DFT (r2SCAN) gives Li2V6TlO12 in P-3 a net moment of 0.43 μB/atom.
DFT (PBE) gives orthorhombic CaBr$_2$ (-0.5% uniaxial strain along [010]) a calculated band gap of 4.60 eV.
PET-OMat-S (machine-learned potential) gives ordered CdS$_{0.5}$Se$_{0.5}$ in P4/mmm (at 8 GPa) a volume of 20.2 Å³/atom.
RPBE gives NaOH in Pbcm a volume of 10.8 Å³/atom. When NaOH (P21/m) is measured, the volume is 10.98 Å³/atom (diffraction).
rev-vdW-DF2 predicts that B$_2$NAs in P3m1 (at 2 GPa) has a density of states within about 0.4 eV of the Fermi level of 0.162 states/eV per atom.
DFT (PBEsol) gives V3Sb7 in Im-3m a volume of 21.1 Å³/atom.
GW (G0W0 from PBEsol) predicts that cubic GeTe in Fm-3m (remark: doubtful: the gap is so narrow that the bands may be crossed or inverted) has a calculated band gap of 0.12 eV. Experimentally, GeTe (R3m) has an optical gap of 0.5 eV.
DFT (PBEsol) predicts that Zn$_2$SrP$_2$ in P$\bar{3}$m1 has a lowest optical phonon at the zone centre (negative if imaginary) of 81.18 cm⁻¹.
DFT (r2SCAN) gives Ni$_6$AgLuO$_8$ in R$\bar{3}$ a net moment of 0.01 μB/atom.
DFT (PBE) predicts that tetragonal Br2 Ca1 Cs1 I1 in P4/mmm, No. 123 has an energy of formation of -1.95 eV/atom.
MACE-MPA-0 (machine-learned potential) predicts that TaGaCGe in P3m1 has a lowest optical phonon at the zone centre (negative if imaginary) of 31.89 cm⁻¹.
DFT (r2SCAN) predicts that 2H-GaAs (remark: without LO-TO splitting) has a top optical phonon of 265 cm-1. Experiment gives GaAs (P63mc) a highest zone-centre phonon of 267 cm⁻¹ (nanostructure, Raman scattering at room temperature).
DFT (r2SCAN) predicts that BaSb$_2$ in C2/m (remark: doubtful: it includes the strain energy of another functional's geometry) has an energy of formation of -0.76 eV/atom.
DFT (PBEsol) predicts that ordered K$_{0.5}$Na$_{0.5}$F in R$\bar{3}$m (remark: without LO-TO splitting) has a top optical phonon of 282 cm-1.
DFT (PBEsol) gives NiPtMnCo$_2$Al$_5$ in Pm a density of states within about 0.2 eV of the Fermi level of 0.506 states/eV per atom, a spin polarisation near the Fermi level of -8.67 % and a largest spin moment on one atom of 1.182 μB.
DFT (PBEsol) predicts that TiSi$_2$O$_6$ in C2 (-0.8% biaxial strain in the (001) plane) has a lattice constant a of 9.331 Å, a lattice constant b of 4.904 Å, a lattice constant c of 5.673 Å, a density of 2.560 g/cm³, a mean distance to the nearest neighbour of 1.654 Å and a shortest distance from Ti to its first shell of neighbours of 1.805 Å.
WC gives stannite-type CdCu$_2$SiTe$_4$ (+2.4% uniaxial strain along [110], other dimensions held) a calculated band gap of 0.17 eV.
r2SCAN+D3(BJ) gives InGa3Se3S in P3m1 (+1% biaxial strain in the (0001) plane) a mean electron mass of 0.17 m_e.
DFT (PBE) gives tetragonal SnK$_2$Br$_6$ (+1.2% biaxial strain in the (001) plane) an energy relative to the unstrained cell of 0.259 meV/atom and a mean in-plane stress, positive in tension of 0.120 GPa.
DFT (PBE) predicts that TmP in Fm-3m (remark: not the ground state) has a density of states within about 0.2 eV of the Fermi level of 5.872 states/eV per atom, a mean Fermi velocity of 0.649 10⁵ m/s, a spin polarisation near the Fermi level of -91.82 % and a largest spin moment on one atom of 1.552 μB.
DFT (PBE) gives RuCS in Pmn2$_1$ (-3.6% biaxial strain in the (100) plane, other dimensions held) a calculated band gap of 0.00 eV.
DFT (PBEsol) predicts that Nb$_6$W in Fmmm (-1.2% uniaxial strain along [100]) has a lattice constant a of 3.206 Å, a lattice constant b of 4.575 Å, a lattice constant c of 32.59 Å, a density of 10.30 g/cm³, a mean distance to the nearest neighbour of 2.778 Å and a shortest distance from W to its first shell of neighbours of 2.757 Å.
DFT (PBE) predicts that FeNi$_3$ in Pmmn has a net moment of 1.18 μB/atom. In the lab, Fe0.25Ni0.75 (Pm-3m) shows a saturation moment per atom of 1.22 μB (single crystal, 300 K, atomically ordered, volume magnetization).
DFT-LDA predicts that TaVO4 in P-421m (no spin) has a density of states within about 0.4 eV of the Fermi level of 0.732 states/eV per atom.
DFT-LDA predicts that NbMo2ReS8 in P3m1 (+3% biaxial strain in the (0001) plane, other dimensions held) has a net moment of 0.00 μB/atom.
DFT (PBEsol) gives NiHfGe in F$\bar{4}$3m (+2% biaxial strain in the (001) plane, other dimensions held) a mean distance to the nearest neighbour of 2.538 Å, a shortest distance from Hf to its first shell of neighbours of 2.538 Å and a longest distance from Hf to its first shell of neighbours of 2.538 Å.
PET-OMat-S (machine-learned potential) predicts that Ga$_2$CuGd in Cmmm has an energy of formation of -0.51 eV/atom.
PW91 gives Al$_2$Ga$_4$P$_5$As in Pmm2 a calculated band gap of 1.47 eV.
revPBE predicts that GaIn$_3$P$_2$As$_2$ in Cm (remark: doubtful: it includes the strain energy of another functional's geometry) has an energy of formation of -0.28 eV/atom.
PBE+D3 predicts that GaAl$_3$Sr in F222 has a volume of 22.0 Å³/atom.
DFT (PBE) predicts that Pb3ZrTi2O9 in Pm (+2.4% biaxial strain in the (001) plane) has a hole mass (harmonic mean over directions) of 0.548 m_e.
CHGNet 0.3.0 (machine-learned potential) predicts that Zn$_3$Mn in P6$_3$/mmc (-1% uniaxial strain along [1-100]) has a volume of 14.2 Å³/atom. Measurements on unstrained Zn3Mn (Pm-3m) find a volume of 14.38 Å³/atom (diffraction).